Al₂PAs (space group P3m1)
functional: GLLB-SC
theoretical smallest direct gap: 3.271 eV

γ-TeO2 (space group P212121), +1.5% biaxial strain in the (001) plane
functional: HSE06@PBE
theoretical smallest direct gap: 4.360 eV
experiment: unstrained TeO2 (alpha-TeO2 (paratellurite), P41212): smallest direct gap = 3.79 eV (powder, diffuse reflectance spectroscopy)

Ge₂Si (space group P3m1)
functional: HSE
theoretical smallest direct gap: 1.457 eV

La4Y2O9 (space group C2/m), -0.75% biaxial strain in the (100) plane
functional: RPBE
theoretical smallest direct gap: 4.059 eV

NaAgClBr (space group R3m), +1.5% biaxial strain in the (0001) plane, other dimensions held
functional: PBE+D3
theoretical smallest direct gap: 2.296 eV

GaIn₃Se₄ (space group P3m1), +2% [11̄00] uniaxial strain
functional: PBE0@PBE
theoretical smallest direct gap: 1.451 eV

Al₂SeS, atomically thin sheet
functional: r²SCAN
theoretical smallest direct gap: 3.028 eV

Al₅InN₆ (space group P3m1), sheared by +3.6% between the [0001] and [112̄0] axes
functional: HSE06@PBE
theoretical smallest direct gap: 2.602 eV